At the N12-SX level, Mg3BN3 (P4/mmm) (-3% biaxial strain in the (001) plane, other dimensions held) shows a computed band gap of 1.65 eV.
According to DFT (r2SCAN), C16 Zr2Ni (I4/mcm) has a density of states within about 0.4 eV of the Fermi level of 1.065 states/eV per atom.
According to DFT (PBEsol), Ta2NbWCu2 (Cmmm) (remark: without LO-TO splitting) has a top optical phonon of 240 cm⁻¹.
At the RPA@r2SCAN level, AlNbO4 (I-4m2) shows an energy of formation of -2.95 eV per atom.
According to vdW-DF3-opt1, LiYTe2 (P4/mmm) has a computed band gap of 0.00 eV.
At the PET-MAD-S 1.6 (machine-learned potential) level, MgPbZnSnTe4 (P2/m) shows an energy of formation of -0.49 eV per atom.
According to PET-MAD-S 1.6 (machine-learned potential), NaZnSb (P-6m2) has a lowest optical phonon at the zone centre (negative if imaginary) of 61.25 cm⁻¹.
At the SG4 level, SnGe3S2Se2 (R3m) shows an energy of formation of -0.29 eV per atom.
At the PET-MAD-S 1.6 (machine-learned potential) level, Ba4N2FI (R-3m) shows a shear modulus (Hill average) of 23.12 GPa, a Young's modulus (Hill average) of 58.58 GPa, an elastic constant C11 of 71.71 GPa, an elastic constant C12 of 26.66 GPa, an elastic constant C13 of 26.23 GPa and an elastic constant C33 of 75.60 GPa.
At the HISS+SOC level, Ta2O5 (C2/m) (+2% biaxial strain in the (100) plane) shows a computed band gap of 5.45 eV. Measurements on unstrained Ta2O5 (Amm2) find a band gap of 4.0 eV (powder, diffuse reflectance).
At the SCAN level, Sr2AuAs (R-3m) (remark: doubtful: it includes the strain energy of another functional's geometry) shows an energy relative to the Fm-3m structure of 52.52 meV/atom.
At the rVV10 level, Zr2HfS2Se4 (P3m1) (remark: without LO-TO splitting) shows a top optical phonon of 304 cm⁻¹.
According to PET-MAD-S 1.6+D3(BJ) (machine-learned potential), Cs2RbKF4 (P2/m) has a shear modulus (Hill average) of 13.30 GPa, a Young's modulus (Hill average) of 34.81 GPa, a Poisson's ratio (Hill average) of 0.308, a longitudinal speed of sound in a polycrystal of 3.397 km/s, a transverse speed of sound in a polycrystal of 1.789 km/s and an elastic Debye temperature of 208.5 K.
According to PBEsol+DMFT, BaNiZnH6 (P-6m2) has a largest lasting moment of a d shell in the paramagnet of 0.011 μB, a largest instantaneous moment of a d shell of 0.788 μB and a mass enhancement of the quasiparticles of 1.020.
At the MVS level, Ag4In3GaO8 (P-3m1) shows a mean electron mass of 0.33 electron masses.
According to hybrid DFT (HSE06), CaRuSn (P4/nmm) has an energy of formation of -0.47 eV per atom.
At the hybrid DFT (HSE06) level, Ga2Sb2TeS3Se2 (P1) (on the lattice of Ga2Al2TeS3Se2) shows a mean distance to the nearest neighbour of 2.366 Å and a mean distance from the Sb site to its 4 nearest neighbours of 2.727 Å.
According to GAM, CuHg2GaSe4 (I-4) (+1.5% shear strain between [110] and [001]) has a lowest optical phonon at the zone centre (negative if imaginary) of 31.63 cm⁻¹.
According to hybrid DFT (HSE06), L12 Ni3Ga has a density of states within about 0.4 eV of the Fermi level of 0.258 states/eV per atom, a spin polarisation near the Fermi level of -7.99 % and a largest spin moment on one atom of 0.524 μB.
At the HSE12+SOC level, YB2 (C2/m) (on the lattice of YC2) shows a density of states within about 0.2 eV of the Fermi level of 0.223 states/eV per atom.
At the DFT (PBEsol) level, AuAg2Zn (I4/mmm) (on the lattice of AuCu2Zn) shows a resistivity from phonons at 300 K (in the basal plane) of 2.744 μΩ cm, a resistivity from phonons at 300 K (along c) of 2.779 μΩ cm, an electron-phonon coupling constant λ of 0.199 and an electrons' mean free path at 300 K of 29.56 nm.
At the hybrid DFT (HSE06) level, Ba2AlBiO6 (Fm-3m) shows a computed band gap of 1.39 eV.
According to PET-MAD-S 1.6 (machine-learned potential), Cs2RbSbF6 (R3) has a volume of 22.1 Å³ per atom.
At the SevenNet-0 (machine-learned potential) level, CrGe2 (I4/mmm) (on the lattice of CrSi2) shows a lowest optical phonon at the zone centre (negative if imaginary) of 206.0 cm⁻¹.